Calculated properties

ordered W<sub>0.5</sub>Mo<sub>0.5</sub>O<sub>3</sub> (space group P4cc), vanadium incorporated on the tungsten sublattice, 1 in 4; DFT-PBE; lattice parameter a 5.287 Å; unit cell dimension c 8.260 Å; mean dopant-site bond length (CN = 5) 1.847 Å; relative change in mean atomic volume 1.756 %
ordered Sn<sub>0.5</sub>Ge<sub>0.5</sub> (space group P2<sub>1</sub>/m), (010) facet, 6.6 Å film, hydrogen-capped; DFT-PBE; slab thickness between the outermost non-H nuclei 4.488 Å; shortest distance between non-H atoms 2.477 Å
antimony telluride (space group R-3m), atomically thin sheet, 3 layers; DFT-HSE06; IP 4.7 eV
xenotime yttrium phosphate (space group I4<sub>1</sub>/amd), (110) facet, 7.3 Å film; DFT-PBEsol; calculated smallest valence-to-conduction band gap at the same k-point 4.737 eV [measured: bulk YPO4 (I41/amd): optical gap 8.55 eV (powder, 7 K, exciton peak in VUV luminescence excitation spectrum)]